Simulation summary

With DFT-r2SCAN, we obtain for Rh₂Tb₅Te₂ in Cmce (no spin) a formation energy per atom of -1.2 eV atom⁻¹. Calculations on Ga₅Cu₆Ca₃ in Immm with DFT-r2SCAN yield a formation energy per atom of -0.3 eV atom⁻¹. With DFT-r2SCAN, we obtain for InMn₂Ti₃ in P4/mmm a formation energy per atom of -0.2 eV atom⁻¹. With r²SCAN+rVV10, we obtain for zircon-type ThGeO₄ a formation energy per atom of -3.1 eV atom⁻¹. With r²SCAN+rVV10, we obtain for SnGa₄Sb₂S in I4̄2m a formation energy per atom of -0.2 eV atom⁻¹. With r²SCAN+rVV10, we obtain for Sc₅Te₃ in P6₃/mcm a formation energy per atom of -0.9 eV atom⁻¹. Calculations on NiGaSn in F-43m with DFT-r2SCAN yield a formation energy per atom of -0.2 eV atom⁻¹. With DFT-r2SCAN, we obtain for MoSr₃O₆ in Cmc2₁ (no spin) a formation energy per atom of -2.8 eV atom⁻¹. Calculations on SrMg2Ga2N4 in P4/m with DFT-r2SCAN yield a formation energy per atom of -0.8 eV atom⁻¹. Calculations on BiLiF₄ in I4₁/a with PBE0 yield a formation energy per atom of -2.7 eV atom⁻¹. Calculations on ZnHg₂Te₃ in Cc with DFT-r2SCAN yield a formation energy per atom of -0.3 eV atom⁻¹. With r²SCAN+rVV10, we obtain for ordered Mg₀.₂Hg₀.₈Te in R3m a formation energy per atom of -0.3 eV atom⁻¹. With r²SCAN+U, we obtain for Ni₃P₂O₈ in Cmce a formation energy per atom of -2.0 eV atom⁻¹. Calculations on Ca₁₀P₆O₂₄Se in P3̄ with DFT-r2SCAN yield a formation energy per atom of -3.1 eV atom⁻¹. With r²SCAN+rVV10, we obtain for BaSrBiInO6 in F-43m a formation energy per atom of -2.2 eV atom⁻¹. With HSE06+D3, we obtain for MoTe₂ in R3m a formation energy per atom of -0.3 eV atom⁻¹. Experimentally, MoTe2 (P21/m) has a formation enthalpy of -84 kJ/mol (powder, 298.15 K, quoted from O'Hare and Hope).